Calculations on Mg4PdSn3 (P4/mmm) with DFT-r2SCAN yield a formation energy of -0.24 eV per atom.

Calculations on orthorhombic MoW<sub>5</sub> (Cmmm) with DFT-r2SCAN yield a formation energy of 0.00 eV per atom.

Calculations on triclinic C<sub>11</sub>H<sub>19</sub>Cl<sub>2</sub>NO<sub>3</sub>RuS<sub>2</sub> (P-1) with r2SCAN+rVV10 yield a formation energy of -0.31 eV per atom.

With DFT-r2SCAN, we obtain for tetragonal ordered In<sub>0.25</sub>Ga<sub>0.5</sub>Al<sub>0.25</sub> (P4/mmm) a formation energy of 0.12 eV per atom.

With r2SCAN+rVV10, we obtain for C20H28Na2O26Zn (C2/m) a formation energy of -0.92 eV per atom.

With DFT-r2SCAN, we obtain for tetragonal Zn<sub>5</sub>Au<sub>4</sub>Co (P4/mmm) a formation energy of -0.17 eV per atom.

With DFT-r2SCAN, we obtain for YHf3Pd12 (P4/mmm) a formation energy of -0.90 eV per atom.

With r2SCAN+U, we obtain for monoclinic K<sub>2</sub>CuSe<sub>2</sub>O<sub>6</sub> (C2/m) a formation energy of -1.35 eV per atom.

With DFT-r2SCAN, we obtain for FePt3 (Cmmm) a formation energy of -0.22 eV per atom. As measured, FePt3 (Pm-3m) has a formation enthalpy of -82.78 kJ/mol (high-temperature direct synthesis calorimetry).

With DFT-r2SCAN, we obtain for tetragonal Ga<sub>4</sub>Pd<sub>3</sub>Sr (P4/mmm) a formation energy of -0.60 eV per atom.

Calculations on KCoNpCl6 (P312) with r2SCAN+U+rVV10 yield a formation energy of -1.88 eV per atom.

Calculations on rhombohedral Ag<sub>4</sub>Sb<sub>3</sub>S<sub>8</sub> (R-3m) with DFT-r2SCAN yield a formation energy of -0.12 eV per atom.

Calculations on tetragonal Cr<sub>8</sub>W (I4/mmm) with DFT-r2SCAN yield a formation energy of 0.07 eV per atom.

Calculations on C8H18N2O4 (C2/m) with r2SCAN+rVV10 yield a formation energy of -0.44 eV per atom.

Calculations on trigonal Sn<sub>3</sub>La<sub>9</sub>N<sub>2</sub> (P-3m1) with DFT-r2SCAN yield a formation energy of -0.93 eV per atom.

With DFT-r2SCAN, we obtain for cubic PtIrSc<sub>2</sub> (Fm-3m) a formation energy of -1.19 eV per atom.